formula	space group	method	result	experimental value
KPt₃P₄	P6/mmm	r2SCAN meta-GGA	frequency of the highest optical mode at q = 0 neglecting LO–TO splitting 569 cm^-1; min. optical phonon freq. -122 cm^-1	-
Ba₇PbCl₁₆	Fm3̄m	r²SCAN+rVV10	frequency of the highest optical mode at q = 0 neglecting LO–TO splitting 198 cm^-1; phonon frequency ω of the strongest Raman-active mode with 120 < ω < 400 cm⁻¹ 172 cm^-1; Raman scattering efficiency of the strongest peak in the 120–400 cm⁻¹ range 172.3 10⁻⁹ per cm and steradian; total Raman dS/dΩ (non-LO modes, 120–400 cm⁻¹) 207.3 10⁻⁹ per cm and steradian; fraction of the full spectrum's integrated Raman intensity due to the strongest line from 120 to 400 cm⁻¹ 79 %	-
LiNb₃P₄	R3m	r2SCAN meta-GGA	frequency of the highest optical mode at q = 0 neglecting LO–TO splitting 386 cm^-1; min. optical phonon freq. 84 cm^-1; RMS phonon frequency 249 cm^-1	-
Sr₃WO₄F₄	I4̄2m	r2SCAN meta-GGA	frequency of the highest optical mode at q = 0 neglecting LO–TO splitting 907 cm^-1; phonon frequency ω of the strongest Raman-active mode with 700 < ω < 1400 cm⁻¹ 907 cm^-1; Raman scattering efficiency of the strongest peak in the 700–1400 cm⁻¹ range 69.4 10⁻⁹ per cm and steradian; total Raman dS/dΩ (non-LO modes, 700–1400 cm⁻¹) 83.0 10⁻⁹ per cm and steradian; fraction of the full spectrum's integrated Raman intensity due to the strongest line from 700 to 1400 cm⁻¹ 33 %	-
β-SbO2	C2/c	r2SCAN meta-GGA	frequency of the highest optical mode at q = 0 neglecting LO–TO splitting 801 cm^-1; phonon frequency ω of the strongest Raman-active mode with 120 < ω < 400 cm⁻¹ 210 cm^-1; Raman scattering efficiency of the strongest peak in the 120–400 cm⁻¹ range 663.6 10⁻⁹ per cm and steradian; total Raman dS/dΩ (non-LO modes, 120–400 cm⁻¹) 1174.4 10⁻⁹ per cm and steradian; fraction of the full spectrum's integrated Raman intensity due to the strongest line from 120 to 400 cm⁻¹ 45 %	-
LaLu₅Pd₄	P4/mmm	r2SCAN meta-GGA	frequency of the highest optical mode at q = 0 neglecting LO–TO splitting 141 cm^-1; min. optical phonon freq. 30 cm^-1; La vibrational wavenumber (in phase with its own images) 66 cm^-1	-
RbNF₆	R3̄	r²SCAN+rVV10	frequency of the highest optical mode at q = 0 neglecting LO–TO splitting 688 cm^-1; phonon frequency ω of the strongest Raman-active mode with 120 < ω < 400 cm⁻¹ 355 cm^-1; Raman scattering efficiency of the strongest peak in the 120–400 cm⁻¹ range 151.0 10⁻⁹ per cm and steradian; total Raman dS/dΩ (non-LO modes, 120–400 cm⁻¹) 151.0 10⁻⁹ per cm and steradian; fraction of the full spectrum's integrated Raman intensity due to the strongest line from 120 to 400 cm⁻¹ 38 %	-
CsSb	P212121	r²SCAN+rVV10	frequency of the highest optical mode at q = 0 neglecting LO–TO splitting 153 cm^-1	-
Cs2AgRhF6	Fm-3m	r²SCAN+rVV10	frequency of the highest optical mode at q = 0 neglecting LO–TO splitting 498 cm^-1; strongest Raman mode frequency 498 cm^-1; Raman efficiency of the most intense line above 50 cm⁻¹ 3402.9 10⁻⁹ per cm and steradian; total Raman scattering efficiency above 50 cm⁻¹ (excluding LO modes) 4673.3 10⁻⁹ per cm and steradian; fraction of the total integrated Raman intensity in the strongest peak 73 %	-
SrIn3Ge	I4mm	r2SCAN meta-GGA	frequency of the highest optical mode at q = 0 neglecting LO–TO splitting 199 cm^-1; min. optical phonon freq. 31 cm^-1; Sr vibrational wavenumber (in phase with its own images) 62 cm^-1	-
CsNbF₆ (cesium hexafluoroniobate)	R3̄	r2SCAN meta-GGA	frequency of the highest optical mode at q = 0 neglecting LO–TO splitting 667 cm^-1; phonon frequency ω of the strongest Raman-active mode with 120 < ω < 400 cm⁻¹ 271 cm^-1; Raman scattering efficiency of the strongest peak in the 120–400 cm⁻¹ range 34.1 10⁻⁹ per cm and steradian; total Raman dS/dΩ (non-LO modes, 120–400 cm⁻¹) 55.9 10⁻⁹ per cm and steradian; fraction of the full spectrum's integrated Raman intensity due to the strongest line from 120 to 400 cm⁻¹ 26 %	-
NaCl3	Pnma	r²SCAN+rVV10	frequency of the highest optical mode at q = 0 neglecting LO–TO splitting 479 cm^-1	-
elpasolite Cs2LiLaCl6	Fm-3m	r²SCAN+rVV10	frequency of the highest optical mode at q = 0 neglecting LO–TO splitting 284 cm^-1; phonon frequency ω of the strongest Raman-active mode with 120 < ω < 400 cm⁻¹ 124 cm^-1; Raman scattering efficiency of the strongest peak in the 120–400 cm⁻¹ range 134.1 10⁻⁹ per cm and steradian; total Raman dS/dΩ (non-LO modes, 120–400 cm⁻¹) 190.8 10⁻⁹ per cm and steradian; fraction of the full spectrum's integrated Raman intensity due to the strongest line from 120 to 400 cm⁻¹ 70 %	-
K₂S₂O₅	P2₁/m	r2SCAN meta-GGA	frequency of the highest optical mode at q = 0 neglecting LO–TO splitting 1176 cm^-1; phonon frequency ω of the strongest Raman-active mode with 120 < ω < 400 cm⁻¹ 231 cm^-1; Raman scattering efficiency of the strongest peak in the 120–400 cm⁻¹ range 188.9 10⁻⁹ per cm and steradian; total Raman dS/dΩ (non-LO modes, 120–400 cm⁻¹) 269.0 10⁻⁹ per cm and steradian; fraction of the full spectrum's integrated Raman intensity due to the strongest line from 120 to 400 cm⁻¹ 40 %	-
KSnCl₃ (potassium trichlorostannate)	Pnma	r²SCAN+rVV10	frequency of the highest optical mode at q = 0 neglecting LO–TO splitting 294 cm^-1	-
LaRu₂P₂	I4/mmm	r2SCAN meta-GGA	frequency of the highest optical mode at q = 0 neglecting LO–TO splitting 395 cm^-1; min. optical phonon freq. 88 cm^-1; RMS phonon frequency 247 cm^-1	-
AlBr₃ (aluminum bromide)	C2/m	r²SCAN+rVV10	frequency of the highest optical mode at q = 0 neglecting LO–TO splitting 375 cm^-1; phonon frequency ω of the strongest Raman-active mode with 120 < ω < 400 cm⁻¹ 187 cm^-1; Raman scattering efficiency of the strongest peak in the 120–400 cm⁻¹ range 305.5 10⁻⁹ per cm and steradian; total Raman dS/dΩ (non-LO modes, 120–400 cm⁻¹) 333.1 10⁻⁹ per cm and steradian; fraction of the full spectrum's integrated Raman intensity due to the strongest line from 120 to 400 cm⁻¹ 76 %	-
BaHI (barium hydride iodide)	P4/nmm	r²SCAN+rVV10	frequency of the highest optical mode at q = 0 neglecting LO–TO splitting 823 cm^-1; position of the strongest IR band 695 cm^-1; fraction of the total IR intensity in the strongest line 69 %; IR intensity of the strongest mode 2731 km/mol per formula unit; summed intensity of all IR-active modes per unit volume 46.43 km/mol per Å³	-
NaAu4Zn4	P4/mbm	r2SCAN meta-GGA	frequency of the highest optical mode at q = 0 neglecting LO–TO splitting 212 cm^-1; min. optical phonon freq. 14 cm^-1; Na vibrational wavenumber (in phase with its own images) 145 cm^-1	-
InCl3	C2/m	r²SCAN+rVV10	frequency of the highest optical mode at q = 0 neglecting LO–TO splitting 289 cm^-1; phonon frequency ω of the strongest Raman-active mode with 120 < ω < 400 cm⁻¹ 273 cm^-1; Raman scattering efficiency of the strongest peak in the 120–400 cm⁻¹ range 377.2 10⁻⁹ per cm and steradian; total Raman dS/dΩ (non-LO modes, 120–400 cm⁻¹) 478.5 10⁻⁹ per cm and steradian; integrated intensity of the strongest Raman peak between 120 and 400 cm⁻¹ relative to the total above 50 cm⁻¹ (LO modes excluded) 73 %	-
LiAs₂O₃I	P321	r²SCAN+rVV10	frequency of the highest optical mode at q = 0 neglecting LO–TO splitting 736 cm^-1; phonon frequency ω of the strongest Raman-active mode with 120 < ω < 400 cm⁻¹ 262 cm^-1; Raman scattering efficiency of the strongest peak in the 120–400 cm⁻¹ range 2366.9 10⁻⁹ per cm and steradian; total Raman dS/dΩ (non-LO modes, 120–400 cm⁻¹) 3342.9 10⁻⁹ per cm and steradian; fraction of the full spectrum's integrated Raman intensity due to the strongest line from 120 to 400 cm⁻¹ 52 %	-
NaBa2IO6	Fm-3m	r2SCAN meta-GGA	frequency of the highest optical mode at q = 0 neglecting LO–TO splitting 721 cm^-1; fraction of the total IR intensity in the strongest line 38 %; IR intensity of the strongest mode 1895 km/mol per formula unit; summed intensity of all IR-active modes per unit volume 33.88 km/mol per Å³	highest zone-centre phonon 713 cm⁻¹ (powder, Raman)
LaNiSb₃	I4mm	r2SCAN meta-GGA	frequency of the highest optical mode at q = 0 neglecting LO–TO splitting 218 cm^-1; min. optical phonon freq. -35 cm^-1	-
BiSb(PO₄)₂	Pm	r2SCAN meta-GGA	frequency of the highest optical mode at q = 0 neglecting LO–TO splitting 1101 cm^-1; Raman scattering efficiency of the strongest peak in the 120–400 cm⁻¹ range 123.3 10⁻⁹ per cm and steradian; total Raman dS/dΩ (non-LO modes, 120–400 cm⁻¹) 346.1 10⁻⁹ per cm and steradian; fraction of the full spectrum's integrated Raman intensity due to the strongest line from 120 to 400 cm⁻¹ 19 %	-
SrV₂O₆ (strontium metavanadate)	C2/m	r2SCAN meta-GGA	frequency of the highest optical mode at q = 0 neglecting LO–TO splitting 1002 cm^-1	-
CaY₄As₄	I4/mmm	r2SCAN meta-GGA	frequency of the highest optical mode at q = 0 neglecting LO–TO splitting 237 cm^-1; min. optical phonon freq. 48 cm^-1; Ca vibrational wavenumber (in phase with its own images) 133 cm^-1	-
Cu₂ZnO₄	I4₁/amd	r2SCAN meta-GGA	frequency of the highest optical mode at q = 0 neglecting LO–TO splitting 696 cm^-1; strongest Raman mode frequency 670 cm^-1; Raman efficiency of the most intense line above 50 cm⁻¹ 9055.2 10⁻⁹ per cm and steradian; total Raman scattering efficiency above 50 cm⁻¹ (excluding LO modes) 11626.6 10⁻⁹ per cm and steradian; integrated intensity of the dominant Raman line normalised to the sum over all lines above 50 cm⁻¹ (LO lines excluded) 78 %	-
KCaH3	Pnma	r2SCAN meta-GGA	frequency of the highest optical mode at q = 0 neglecting LO–TO splitting 1324 cm^-1	-
Tl₂Mg(CO₃)₂	R3̄m	r2SCAN meta-GGA	frequency of the highest optical mode at q = 0 neglecting LO–TO splitting 1439 cm^-1	-
CsRbSeO₄	P3̄m1	r2SCAN meta-GGA	frequency of the highest optical mode at q = 0 neglecting LO–TO splitting 897 cm^-1; position of the strongest IR band 845 cm^-1; fraction of the total IR intensity in the strongest line 49 %; IR intensity of the strongest mode 1019 km/mol per formula unit; summed intensity of all IR-active modes per unit volume 13.38 km/mol per Å³	-
NaN3	R-3m	r2SCAN meta-GGA	frequency of the highest optical mode at q = 0 neglecting LO–TO splitting 2195 cm^-1; phonon frequency ω of the strongest Raman-active mode with 120 < ω < 400 cm⁻¹ 124 cm^-1; Raman scattering efficiency of the strongest peak in the 120–400 cm⁻¹ range 571.8 10⁻⁹ per cm and steradian; total Raman dS/dΩ (non-LO modes, 120–400 cm⁻¹) 571.8 10⁻⁹ per cm and steradian; fraction of the full spectrum's integrated Raman intensity due to the strongest line from 120 to 400 cm⁻¹ 86 %	-
LiYMgBr6	P312	r²SCAN+rVV10	frequency of the highest optical mode at q = 0 neglecting LO–TO splitting 272 cm^-1; phonon frequency ω of the strongest Raman-active mode with 120 < ω < 400 cm⁻¹ 167 cm^-1; Raman scattering efficiency of the strongest peak in the 120–400 cm⁻¹ range 116.0 10⁻⁹ per cm and steradian; total Raman dS/dΩ (non-LO modes, 120–400 cm⁻¹) 209.7 10⁻⁹ per cm and steradian; fraction of the full spectrum's integrated Raman intensity due to the strongest line from 120 to 400 cm⁻¹ 39 %	-